crystal; space group; expt.; functional; remark; ΔEf [eV/atom]
HfTiO₄; I4₁/amd; HfTiO4 (orthorhombic alpha-PbO2 type, disordered, Pbcn): formation enthalpy -2034 kJ/mol (powder, 298 K, oxide-melt solution calorimetry with tabulated oxide enthalpies); LDA; doubtful: it includes the strain energy of another functional's geometry; -3.59
MgHg₂Te₃; I4̄m2; -; PET-OMAD-S (machine-learned potential); -; -0.36
Al₃NP₂; P3m1; -; PET-OMat-S (machine-learned potential); -; -0.61
fcc LaH₃; -; -; LDA; -; -0.71